First-principles data

Compound & Space group & System & Method & Remark & Result & measured \\
\hline
PbHg2Zn2Se5 & I-4m2 & - & r²SCAN+rVV10 & - & E_f -0.5 eV per atom & - \\
chalcopyrite beryllium silicon nitride & - & -1.5% biaxial strain in the (100) plane & DFT-HSE06 & - & theoretical band-gap energy 4.8 eV & - \\
Cu2MnSnSSe3 & Cm & - & DFT-r2SCAN & - & net spin moment 0.6 μB/atom & - \\
Cs2KNa3H4F2 & C2, No. 5 & - & DFT-PBEsol & doubtful: the cell and its end members may not have kept one structure & alloy formation enthalpy from the Immm parent compounds CsNa2H2F and CsK2H2F 11.86 meV/atom & - \\
CuGaC4N4 & P-43m, No. 215 & -0.75% uniaxial strain along [111] & DFT-PBEsol & - & volume per atom 19 Å³/atom & - \\
Mo4SnPN2 & P-6m2 & on the lattice of Ti4SnPN2 & DFT-r2SCAN & - & mean density of states in a window of roughly ±0.2 eV centred on EF 0.787 states/eV per atom & - \\
RbMgCl3 & Pm-3m & - & rev-vdW-DF2 & - & volume per atom 26 Å³/atom & RbMgCl3 (P63/mmc): volume 25.54 Å³/atom (diffraction) \\
indium vanadate & Cmcm, No. 63 & - & DFT (LDA) & - & volume per atom 13 Å³/atom & volume 13.53 Å³/atom (diffraction) \\
Ba3Be3As2PH3 & R3 & - & SCAN+rVV10 & - & electron effective mass 0.82 m_e & - \\
Ba4ZnCd & Cmmm & - & vdW-DF3-opt1 & - & mean density of states in a window of roughly ±0.2 eV centred on EF 1.071 states/eV per atom & - \\
Ti2HfN3 & Immm, No. 71 & on the lattice of Ti2NbN3 & DFT-PBEsol & - & theoretical band-gap energy 0.0 eV & - \\
TiMo6 & R-3m & - & HSE12s & - & volume per atom 15 Å³/atom & - \\
Mg4SSe3 & Pm-3m & - & BLYP & - & volume per atom 21 Å³/atom & - \\
NaAuTe & P63mc & - & PET-MAD-S 1.6 (machine-learned potential) & doubtful & wavenumber of the lowest-lying optical phonon at the Brillouin zone centre (negative if imaginary) 22.58 cm-1 & - \\
Na2MgCl4 & Cmmm, No. 65 & - & DFT-r2SCAN & - & cell length a 8.029 angstrom; lattice constant b 11.10 angstrom; lattice parameter c 3.778 angstrom; ρ 2.092 g cm⁻³; avg. NN distance rNN 2.593 angstrom & - \\
MgAg2SiS4 & I-42m & - & PET-OMAD-S (machine-learned potential) & without LO-TO splitting & highest Γ-point phonon frequency 492 cm-1 & - \\
Rb4K4SeS3 & Pm, No. 6 & - & r²SCAN+D3(BJ)-ATM & - & E_f -1.3 eV per atom & - \\
Sc2SeTe & R-3m, No. 166 & - & DFT (LDA) & - & second-order elastic constant C13 64.60 GPa; second-order elastic constant C33 134.9 GPa; second-order elastic constant C44 66.80 GPa; Poisson's ratio (Voigt–Reuss–Hill average) 0.282; longitudinal wave speed cL in a polycrystal 5.003 km s⁻¹; transverse sound velocity vt of the polycrystalline aggregate 2.757 km s⁻¹ & - \\
Be3Zn3S5Se & P3m1, No. 156 & +1% biaxial strain in the (0001) plane & DFT-r2SCAN & - & total (electronic + ionic) dielectric constant 8 & - \\
MgHg2Zn5Se8 & P3m1, No. 156 & - & PET-OMAD-S+D3(BJ) (machine-learned potential) & - & E_f -0.5 eV per atom & - \\
WMoPtNi & Pmmm, No. 47 & - & HSEsol & - & volume per atom 14 Å³/atom & - \\
Sc2HfSnC & P4/mmm & - & DFT-r2SCAN & - & E_f -0.8 eV per atom & - \\
Ba2LaRuO6 & R-3, No. 148 & +2% uniaxial strain along [11-20], other dimensions held & PET-OMat-S (machine-learned potential) & not the ground state & strain energy 3.410 meV/atom; tension-positive uniaxial stress 3.411 GPa & - \\
RbKAuAs & P21/m & - & DFT-HSE06 & - & theoretical Eg^dir 1.548 eV; G_Hill 8.89 GPa; Young's modulus (Voigt–Reuss–Hill average) 23.19 GPa; Poisson's ratio (Voigt–Reuss–Hill average) 0.305; longitudinal wave speed cL in a polycrystal 2.477 km s⁻¹; transverse sound velocity vt of the polycrystalline aggregate 1.313 km s⁻¹ & - \\